ZnRh$_{2}$Ir (Cmmm)
functional: MACE-MPA-0 (machine-learned potential)
remark: without LO-TO splitting
highest zone-center phonon frequency: 212 cm⁻¹

Mn$_{2}$SrNAs (Cmcm), lattice fixed to that of CaMn$_{2}$NAs
functional: r2SCAN
remark: without LO-TO splitting
highest zone-center phonon frequency: 716 cm⁻¹

InTiHf (P4/nmm)
functional: HSE06
remark: without LO-TO splitting
highest zone-center phonon frequency: 193 cm⁻¹

WScSr$_{2}$S$_{3}$O$_{3}$ (Cm)
functional: r2SCAN
remark: without LO-TO splitting
highest zone-center phonon frequency: 748 cm⁻¹

Ir$_{6}$CoFe$_{2}$ (P$\bar{3}$1m), +4.5% (0001) biaxial strain
functional: r2SCAN
remark: without LO-TO splitting
highest zone-center phonon frequency: 286 cm⁻¹

CBrN (Pmmn)
functional: LDA
remark: doubtful: it relaxed to a cell whose proportions differ from the given one's by over 8%; without LO-TO splitting
highest zone-center phonon frequency: 2194 cm⁻¹
expt.: highest zone-centre phonon = 2190 cm⁻¹ (polycrystal, 78 K, Raman)

ZnAlGaSe2STe (P1)
functional: PBEsol
remark: without LO-TO splitting
highest zone-center phonon frequency: 399 cm⁻¹

K2YTlI6 (R3)
functional: PET-OMAD-S (machine-learned potential)
remark: without LO-TO splitting
highest zone-center phonon frequency: 148 cm⁻¹

CsH2P (Cm)
functional: PBEsol
remark: without LO-TO splitting
highest zone-center phonon frequency: 2159 cm⁻¹

CsKPdGe₂ (P-6m2), under biaxial strain of +2% in the (10-10) plane
functional: B3LYP
remark: without LO-TO splitting
highest zone-center phonon frequency: 357 cm⁻¹

AlInSb$_{2}$ (Pmmn)
functional: HSE06
remark: doubtful: it relaxed to a cell whose proportions differ from the given one's by over 8%; without LO-TO splitting
highest zone-center phonon frequency: 229 cm⁻¹

YSbOS$_{2}$ (P4/nmm)
functional: HSE06+D3(BJ)
remark: without LO-TO splitting
highest zone-center phonon frequency: 563 cm⁻¹

Ni2Si (P-62m)
functional: SevenNet-0 (machine-learned potential)
remark: doubtful: it relaxed to a cell whose proportions differ from the given one's by over 8%; without LO-TO splitting
highest zone-center phonon frequency: 394 cm⁻¹

AsGa$_{3}$N$_{4}$ (R3m)
functional: GFN1-xTB (tight binding)
remark: without LO-TO splitting
highest zone-center phonon frequency: 535 cm⁻¹

CoRhReSi (F$\bar{4}$3m), lattice fixed to that of MnRhCoSi
functional: HISS
remark: without LO-TO splitting
highest zone-center phonon frequency: 291 cm⁻¹

Co$_{3}$IrNb$_{2}$ (R$\bar{3}$m)
functional: r2SCAN
remark: without LO-TO splitting
highest zone-center phonon frequency: 344 cm⁻¹

PtAl4 (R-3m)
functional: EAM (force field)
remark: doubtful: it relaxed to a cell whose proportions differ from the given one's by over 8%; without LO-TO splitting
highest zone-center phonon frequency: 303 cm⁻¹

Sc$_{3}$N$_{2}$S (Immm)
functional: PET-OMAD-S (machine-learned potential)
remark: without LO-TO splitting
highest zone-center phonon frequency: 497 cm⁻¹

GaCd$_{2}$LiTe$_{4}$ (I$\bar{4}$2m)
functional: r2SCAN
remark: without LO-TO splitting
highest zone-center phonon frequency: 295 cm⁻¹

PdO$_{2}$ (P$\bar{3}$m1)
functional: LDA+U
remark: without LO-TO splitting
highest zone-center phonon frequency: 599 cm⁻¹

ZnCu$_{2}$GeSe$_{3}$Te (Cm)
functional: PET-OMat-S (machine-learned potential)
remark: without LO-TO splitting
highest zone-center phonon frequency: 238 cm⁻¹

Al$_{2}$InRe (I4/mmm), lattice fixed to that of MnInAl$_{2}$
functional: PBEsol
remark: without LO-TO splitting
highest zone-center phonon frequency: 340 cm⁻¹

delafossite CuAlO2 (R-3m), +1% biaxial strain in the (10-10) plane
functional: PET-OMat-S (machine-learned potential)
remark: without LO-TO splitting
highest zone-center phonon frequency: 707 cm⁻¹
expt.: unstrained CuAlO2 (delafossite, R-3m): highest zone-centre phonon = 767 cm⁻¹ (powder, Raman spectroscopy)

LuFClI (R3m)
functional: HSE06+D3(BJ)
remark: without LO-TO splitting
highest zone-center phonon frequency: 353 cm⁻¹

TaAlSr$_{2}$O$_{6}$ (I4/m)
functional: HSE06
remark: without LO-TO splitting
highest zone-center phonon frequency: 879 cm⁻¹

AlBN$_{2}$ (Pm), +2% [100] uniaxial strain
functional: LDA
remark: without LO-TO splitting
highest zone-center phonon frequency: 1402 cm⁻¹

Ta$_{2}$P$_{3}$ (P$\bar{6}$m2)
functional: optPBE-vdW
remark: without LO-TO splitting
highest zone-center phonon frequency: 504 cm⁻¹

TaMoPt6 (P-6m2)
functional: PBEsol
remark: without LO-TO splitting
highest zone-center phonon frequency: 197 cm⁻¹

In$_{3}$NAs$_{2}$ (P3m1), +2% (10$\bar{1}$0) biaxial strain
functional: PET-MAD-S 1.6 (machine-learned potential)
remark: without LO-TO splitting
highest zone-center phonon frequency: 492 cm⁻¹

BaLaAuO4 (I4mm), on the lattice of BaLaCuO4
functional: r2SCAN
remark: without LO-TO splitting
highest zone-center phonon frequency: 825 cm⁻¹

CdNa$_{2}$STe (P3m1), shear strain of +2.25% between the [1$\bar{1}$00] and [0001] directions
functional: MACE-MPA-0 (machine-learned potential)
remark: without LO-TO splitting
highest zone-center phonon frequency: 229 cm⁻¹

AlPt$_{4}$Ti (Cmmm), +3% (001) biaxial strain
functional: HSE06
remark: without LO-TO splitting
highest zone-center phonon frequency: 372 cm⁻¹